Calculated properties

Calculations on cesium hafnium iodide (Cs$_{2}$HfI$_{6}$) (Fm$\bar{3}$m) with r2SCAN meta-GGA yield a net spin moment of 0.0 Bohr magnetons per atom.

With r2SCAN meta-GGA, we obtain for LiFeIO$_{6}$ (P312) a calculated minimum direct band gap of 0.76 eV.

Calculations on ScHfSi (I4/mmm) with DFT (PBE) yield a net spin moment of 0.0 Bohr magnetons per atom.

Calculations on AgAuCl2 (P4122) with r2SCAN+rVV10 yield a ρ$_{calc}$ of 6.34 g/cm3, an energy relative to competing phases of 48 meV per atom and an atomization energy per atom of 2.86 eV per atom.

With HSE06 hybrid DFT, we obtain for K$_{2}$SnS$_{2}$ (P2$_{1}$/m) a calculated band-gap energy of 0.6 eV.

Calculations on SrCo2ThO6 (P1) with r2SCAN meta-GGA yield a net spin moment of 0.4 Bohr magnetons per atom.

Calculations on K$_{3}$MnF$_{6}$ (P2$_{1}$/c) with r2SCAN+U (remark: the magnetic order is undecided) yield a maximum on-site magnetic moment of 3.30 μB, a magnetisation μ$_{0M}$ of 0.28 T and a lowest energy among non-FM spin configurations, referenced to FM of 0.0 meV per magnetic atom.

With r2SCAN+rVV10, we obtain for Ni(NH$_{3}$)$_{2}$Br$_{2}$ (C2/m) a cell volume per atom of 12 A^3/atom.

With derived from G0W0 with the Wannier-Mott model (from r2SCAN), we obtain for Lu$_{2}$InN$_{3}$ (P$\bar{3}$m1) a calculated absolute difference between the optical band gap and 2.1 eV of 0.05 eV.

Calculations on Cs$_{2}$LiInSb$_{2}$ (Ibam) with DFT (PBE) yield a formation energy per atom of -0.5 eV per atom.

Calculations on NbMn$_{2}$Co$_{4}$Si (P4/mmm) with r2SCAN meta-GGA yield a cell volume per atom of 12 A^3/atom.

Calculations on LiCoO2 (C2) with r2SCAN meta-GGA yield a formation energy per atom of -1.7 eV per atom. In the lab, LiCoO2 (R-3m) shows a formation enthalpy of -678.1 kJ/mol (powder, 298 K, high-temperature oxide melt drop solution calorimetry).

Calculations on Mn$_{2}$Ni$_{2}$GeAs (P$\bar{4}$m2) with DFT (PBE) yield a maximum on-site magnetic moment of 3.28 μB, a magnetisation μ$_{0M}$ of 0.93 T, an absolute spin polarisation at the Fermi level of 99 % and a lowest energy among non-FM spin configurations, referenced to FM of 134 meV per magnetic atom.

Calculations on Cs$_{2}$Zn$_{3}$N$_{2}$S (P$\bar{6}$2m) with r2SCAN meta-GGA yield a net spin moment of 0.0 Bohr magnetons per atom.

Calculations on CsSnIO$_{6}$ (P312) with r2SCAN+rVV10 yield a net spin moment of 0.0 Bohr magnetons per atom.

Calculations on BaZrN$_{2}$ (R$\bar{3}$m) with r2SCAN+rVV10 yield a cell volume per atom of 16 A^3/atom.

Calculations on CaMgCoH$_{5}$ (P4/nmm) with r2SCAN meta-GGA yield a formation energy per atom of -0.4 eV per atom.

With r2SCAN meta-GGA, we obtain for Na$_{3}$MnSnP$_{3}$ (P$\bar{4}$m2) a calculated band-gap energy of 0.3 eV.

With r2SCAN meta-GGA, we obtain for ReOs4Al3 (Im-3m) a net spin moment of 0.0 Bohr magnetons per atom.

Calculations on trirutile manganese antimonate with r2SCAN+U yield a cell volume per atom of 12 A^3/atom. Measurements on MnSb2O6 (P321) find a volume of 11.75 Å³/atom (diffraction).

Calculations on GdReO$_{4}$Br$_{2}$ (Cmcm) with r2SCAN+rVV10 yield a formation energy per atom of -2.0 eV per atom.

With r2SCAN+rVV10, we obtain for POBrCl$_{2}$ (Pnma) a formation energy per atom of -1.1 eV per atom.

Calculations on CsICl2 (R-3m) with HSEsol yield a formation energy per atom of -1.2 eV per atom. When it is measured, the formation enthalpy is -511 kJ/mol (powder, reaction calorimetry with aqueous silver nitrate).

With r2SCAN meta-GGA, we obtain for CaReF$_{6}$ (R$\bar{3}$) a cell volume per atom of 16 A^3/atom.